Ca₂MgAsSb (Cmc2₁, #36), under 2 GPa | DFT (r2SCAN) | unit-cell parameter a: 4.373 angstrom | cell length b: 16.28 angstrom | unit-cell parameter c: 7.520 angstrom | crystallographic density Dx: 3.737 g/cc | average nearest-neighbour interatomic distance: 2.787 angstrom | d_min(Sb–first shell): 2.857 angstrom
Hg₄Si₃GeSe₄ (Cm, #8) | hybrid DFT (HSE06) | calculated VBM–CBM gap: 0.00 eV
ZrNi2Sn (Fm-3m) | hybrid DFT (HSE06) | DOS within ~0.2 eV of EF: 0.361 states/eV per atom | ⟨vF⟩: 5.234 10⁵ m/s
Ag₃C₃N₃Te₂S (Cm, #8) | DFT (LDA) | orientationally averaged effective hole mass (harmonic average): 0.430 mₑ | energy relative to the composition-weighted average of AgCNS and AgCNTe in their R3m forms: 3.362 meV/atom
LaSc₂Ga₂ (I4/mmm, #139) | DFT (LDA) | DOS within ~0.2 eV of EF: 0.922 states/eV per atom
KAuSe (Cmcm, #63) | OFR2 | calculated VBM–CBM gap: 1.99 eV
BaSr2Zn3O6 (C2), at 4.5 GPa | DFT (LDA) | calculated smallest direct gap: 2.372 eV
ordered MgSe₀.₂₅Te₀.₇₅ (I-42m, #121), biaxial ε∥ = -0.8%, (001) plane | DFT (r2SCAN) | min. optical phonon freq. at Γ (imag. as negative): 62.07 1/cm | mean electronic dielectric constant ε∞: 4.830 | isotropically averaged refractive index n(λ → ∞): 2.198 | refractive index difference ne − no: 0.008
rutile SnO₂, biaxial ε∥ = -2.4%, (100) plane | r2SCAN0 | calculated VBM–CBM gap: 4.70 eV; vs experiment: unstrained SnO2 (rutile, P42/mnm): band gap = 3.8 eV (powder, UV-vis-NIR diffuse reflectance)
In₂Sc₃P₄N (Cm, #8) | DFT-PBEsol (remark: doubtful: the cell and its end members may not have kept one structure) | energy relative to the composition-weighted average of In₂Sc₃N₅ and In₂Sc₃P₅ in their C2/m forms: 79.17 meV/atom
NaTlFe2Se4 (C2), on the lattice of NaTlFe2S4 | DFT-PBEsol | average nearest-neighbour interatomic distance: 2.439 angstrom | ⟨dNN⟩ (Se site, 2-fold coordination): 2.268 angstrom
Mg₂HfO₄ (Imma, #74) | DFT-PBEsol (remark: without LO-TO splitting) | top zone-centre optical mode: 670 1/cm